Compound, Symmetry, experiment, Theory, Result
diiron trioxide, "Cm, monoclinic", "Fe2O3 (R-3c): cohesive energy = 2402 kJ/mol (atomisation enthalpy at 298 K, from tabulated formation and atomisation enthalpies, thermochemical cycle); Fe2O3 (hematite, R-3c): density = 5.26 g/cm³ (from specific gravity)", r2SCAN, mass density 4.85 g/cc; ΔE vs. competing phases 78 meV atom⁻¹; cohesive energy 5.18 eV per atom
Ba3In2O6, "I4/mmm, tetragonal", volume = 17.33 Å³/atom (diffraction), PBE, cell volume per atom 17.9 Å³ per atom
LiSe2Y, "P4/mmm, tetragonal", -, r2SCAN, net magnetic moment μ 0.00 μB per atom
Au2Gd, "Cmcm, orthorhombic", -, r2SCAN, "largest atom-resolved magnetic moment 7.09 μ_B; saturation magnetization 1.32 T; magnitude of the spin polarization at the Fermi level 1 %; lowest energy among non-FM spin configurations, referenced to FM 8.2 meV per magnetic atom"